DFT results

Within PET-MAD-S 1.6+D3(BJ) (machine-learned potential), CaMgF4 (Pmn21) is found to have an atomic volume of 10.9 A^3/atom.
Within r²SCAN, hexagonal tungsten disilicide (P6222) is found to have an atomic volume of 13.4 A^3/atom. In the lab, WSi2 (I4/mmm) shows a volume of 13.48 Å³/atom (diffraction).
Within GGA-PBEsol, SnSiC2 (P63mc) (-0.8% (0001) biaxial strain) is found to have an atomic volume of 12.9 A^3/atom.
Within GGA-PBE, AuB3As3 (Pm) is found to have an atomic volume of 18.7 A^3/atom.
NiPdGe2 (Pmn21) (-0.8% (010) biaxial strain) was studied in LAK, where its atomic volume equals 15.5 A^3/atom.
1T-chromium diselenide (+1.5% (0001) biaxial strain) was studied in rev-vdW-DF2, where its atomic volume equals 20.1 A^3/atom.
Sc6YN7 (C2/m) (-1% (010) biaxial strain) was studied in TPSS, where its atomic volume equals 11.8 A^3/atom.
Within GGA-PBE, Zn2Mg3O5 (C2/m) (+0.8% (001) biaxial strain) is found to have an atomic volume of 9.9 A^3/atom.
Ga2InAs2P (P3m1) was studied in GGA-PBEsol, where its atomic volume equals 23.6 A^3/atom.
VLi2Na4O5 (Cmcm) was studied in PBE+U, where its atomic volume equals 12.3 A^3/atom.
Within r²SCAN, TaTiN2 (P3m1) is found to have an atomic volume of 12.6 A^3/atom.
Ga4PAsSb2 (P1) (uniaxially strained by +1.5% along [100]) was studied in PET-OMat-S (machine-learned potential), where its atomic volume equals 26.2 A^3/atom.
Na2CoRuO4 (C2/m) (+2.4% biaxial strain in the (100) plane) was studied in GGA-PBE, where its atomic volume equals 11.2 A^3/atom.
ZrTaSi2O8 (Amm2) (P = 1.5 GPa) was studied in GGA-PBE, where its atomic volume equals 11.4 A^3/atom.
Within GGA-PBEsol, strontium magnesium tungstate (Sr2MgWO6) (P4/mbm) is found to have an atomic volume of 12.6 A^3/atom.
Within PBE+D3(BJ), AlBe (P-6m2) (P = 8 GPa) is found to have an atomic volume of 11.4 A^3/atom.